Simulation summary

- ordered Ba0.5Sr0.5Au5 (#191), under uniaxial strain of -0.8% in the [0001] direction: PBEsol volume 21.0 Å³ per atom
- TaNbW2Se8 (#187), under uniaxial strain of -1.5% in the [11-20] direction: GFN1-xTB (tight binding) volume 18.3 Å³ per atom
- antiperovskite Sc3InN (#221): LDA volume 16.6 Å³ per atom; vs lab value: volume = 17.60 Å³/atom (diffraction)
- wurtzite cadmium sulfide (#186): LDA volume 24.1 Å³ per atom; vs lab value: volume = 25.12 Å³/atom (diffraction)
- Au2NaClBr2 (P3m1), at 1 GPa: PBE volume 23.7 Å³ per atom
- ordered Si0.625Ge0.375 (#215): PBEsol volume 20.9 Å³ per atom
- CuNi3Sn2Bi (#8): PBE volume 17.8 Å³ per atom
- HfTi7N8 (P2/m), -1% biaxial strain in the (100) plane: LDA volume 9.3 Å³ per atom